DFT results

compound; symmetry; case; functional; remark; result; experiment
SSeSi(100) surface; P21/c; -; r²SCAN+rVV10; -; surface energy σ 0.11 J/m^2; -
PKU-5 (Al4B6O15); -; -; DFT-r2SCAN; -; r2SCAN electronic dielectric constant 2.58; -
Ta6O; C2/m; -; the Boltzmann equation for a metal (r²SCAN, scaled by Ziman's formula, with PBEsol's spin-orbit correction); -; electrical resistivity due to phonon scattering at 77 K in the Ziman approximation, using r2SCAN with any correction for spin-orbit interaction 4.03 μΩ·cm; -
ordered In0.125Ga0.875As(100) surface; F-43m; -; DFT-r2SCAN; -; surface energy σ 0.89 J/m^2; -
calcite-type indium orthoborate; R-3c; -; DFT-r2SCAN; -; magnetization M 0.00 Bohr magnetons per atom; -
NaSe8Sn4; P-3m1; -; r²SCAN+rVV10; -; "ω_p (E ∥ a) 2.92 eV; plasma frequency ω_p along b 2.92 eV; ħω_p,c 0.59 eV; free-carrier plasma frequency along the direction where it is highest 2.92 eV"; -
A15 Nb3Si(221) surface; -; -; DFT-r2SCAN; -; WF 3.79 eV; -
AuEr2Pt; Pmc21; -; r²SCAN, harmonic; -; "maximum phonon frequency (r2SCAN) 136 cm⁻¹; DFT (r2SCAN) frequency of the lowest-lying period-doubling lattice mode (imaginary taken as negative) 34 cm⁻¹; upper edge divided by lower edge of the lowest-frequency gap in the r2SCAN phonon spectrum (set to 1 without a gap) 1; one-dimensional root-mean-square displacement of platinum at 0 K from r2SCAN 0.03407 Å; mean force constant of Pt (r2SCAN) 87 N/m; one-dimensional root-mean-square displacement of platinum at 298 K from r2SCAN 0.09 Å"; -
ordered Ta0.5Nb0.5O2; C2/m; -; DFT-r2SCAN; -; formation energy from the elements -2.83 eV atom⁻¹; -
Bi3Pd12Y; P4/mmm; -; DFT-r2SCAN; -; average volume per atom 17.2 Å3/atom; -
ordered AlSb0.125As0.875; F-43m; -; perturbation theory (r²SCAN); -; high-frequency dielectric constant used as input to AMSET 8.5; -
Ag2BeSnSe4; I-42m; -; DFT-r2SCAN; -; "r2SCAN electron-phonon coupling constant λ at a doping of 0.1 holes per atom 0.32; r2SCAN ω_ln for hole doping of 0.1 per atom 9.8 meV; T_c (anisotropic, r2SCAN, 0.1 holes/atom) 0.0 K; r2SCAN superconducting transition temperature at a doping of 0.1 holes per atom 0.0 K"; -
NaZn2GaTe4; I-42m; -; r²SCAN+rVV10; -; average volume per atom 30.7 Å3/atom; -
BaSiN2; Cmce; -; strained cells' stresses (r²SCAN); -; longitudinal elastic modulus (AMSET input) 157 GPa; -
Cu2GeHgSe2Te2; C2; -; DFT-r2SCAN; -; "density ρ 6.53 g/cm³; energy above the lowest-energy combination of other phases 22 meV/atom; cohesive energy per atom 2.93 eV atom⁻¹"; -
Tm3GaN; Pm-3m; -; DFT-r2SCAN; -; "density ρ 9.91 g/cm³; energy above the lowest-energy combination of other phases -5 meV/atom; density of states at the Fermi level 0.34 per eV per atom"; -
CaCu3Mn2O12Ru2; Pn-3; wavelength: 633, thickness: 10; DFT-r2SCAN; -; "mean absorption cross section per unit volume of a small sphere in water at wavelengths from 400 to 700 nm 15.5 μm² per μm³; mean absorption cross section per unit volume of a small sphere in water at wavelengths from 700 to 1350 nm 6.6 μm² per μm³; average interband ε_2 from 800 to 2500 nm 8.6"; -
BaS3; P-421m; -; r²SCAN+rVV10; -; "density ρ 3.94 g/cm³; energy above the lowest-energy combination of other phases -53 meV/atom; cohesive energy per atom 4.17 eV atom⁻¹"; density 3.94 g/cm³ (single crystal, X-ray density, X-ray diffraction)
beta-MgMoO4; C2/m; -; G0W0 with spin-orbit coupling; -; calculated band gap 6.75 eV; optical gap 4.97 eV (the energy at which the edge's Urbach tails converge, from 100 to 500 K, by optical absorption, on a single crystal)
In2S9Sb4; P-3c1; -; HSE06+D3; -; calculated band gap 0.57 eV; -
GeSTe; P21/c; -; r²SCAN+D4; -; formation energy from the elements -0.19 eV atom⁻¹; -
CdHgSeTe; R3m; -; r²SCAN+rVV10; without scattering by electrons; "κ_L along a at 300 K (BTE, r2SCAN) 1.02 W/(m·K); phonon thermal conductivity along b at 300 K from r²SCAN Boltzmann transport calculations 1.02 W/(m·K); c-axis lattice thermal conductivity at 300 K from the Boltzmann transport equation with r2SCAN 0.70 W/(m·K); isotope-pure κ_ph at T = 300 K, averaged over directions (BTE, r2SCAN) 0.92 W/(m·K); maximum directional lattice thermal conductivity at 300 K from the Boltzmann transport equation with r2SCAN 1.02 W/(m·K)"; -
CaTiF6 (calcium hexafluorotitanate); Fm-3m; -; a model fitted to full electron-phonon transport (PBEsol, on bands fitted to HSE06's, with spin-orbit coupling); -; optimal orientation-averaged p-type S²σ from a model fitted to full e-ph matrix elements 3.5 μW/(cm K²); -
Nb3S3Se; P21/m; -; r²SCAN+rVV10, from the Fermi surface; -; average unscreened plasma frequency 1.82 eV; -